First-principles data

Rh2Te (space group Pnma, No. 62) | PBE | mass density 10.74 g/cm³ | decomposition energy ΔEd (compound minus competing phases) 87 meV atom⁻¹ | energy of cohesion 4.75 eV atom⁻¹ | DOS(EF) 0.31 per eV per atom
Ba2SrTeO6 (space group C2/m) | HSEsol | E_form -2.5 eV atom⁻¹
ScNbN2 (space group P63/mmc, No. 194) | r2SCAN | mass density 6.38 g/cm³ | decomposition energy ΔEd (compound minus competing phases) -116 meV atom⁻¹ | energy of cohesion 6.88 eV atom⁻¹
Cd2As3I (space group C2/c, No. 15) | r²SCAN+D4 | mass density 5.96 g/cm³ | decomposition energy ΔEd (compound minus competing phases) -17 meV atom⁻¹
Pt5P2 (space group C2/c, No. 15) | PBE | average volume per atom 16 Å³/atom
Ra2BaPtTe2 (space group P-3m1, No. 164) | r2SCAN | magnetization M 0.0 μB per atom
β-tin monosulfide (space group Cmcm, No. 63) | HSE06 | computed electronic band gap 0.6 eV; vs measured: SnS (Pnma): band gap = 1.1 eV
Ca3AgRuO6 (space group C2/c, No. 15) | r2SCAN | largest local moment 1.54 μB | μ_0M_s 0.00 T | energy change from FM to the most stable non-FM ordering -16 meV per magnetic atom
KCoMn2O6 (space group Cm, No. 8) | r²SCAN+U | mass density 3.77 g/cm³
silicon carbide (space group Pmn21, No. 31) | r2SCAN | average volume per atom 12 Å³/atom; vs measured: SiC (R3m): volume = 10.36 Å³/atom (diffraction)
Mn2Zr6N7 (space group P4/mmm, No. 123) | r2SCAN | magnetization M 0.0 μB per atom
BaFeO3 (space group R-3m) | r²SCAN+U (remark: the magnetic order is undecided) | magnetization M 0.0 μB per atom; vs measured: BaFeO3 (cubic perovskite, Pm-3m): saturation moment per atom = 0.7 μB (powder, in a saturating field, magnetisation)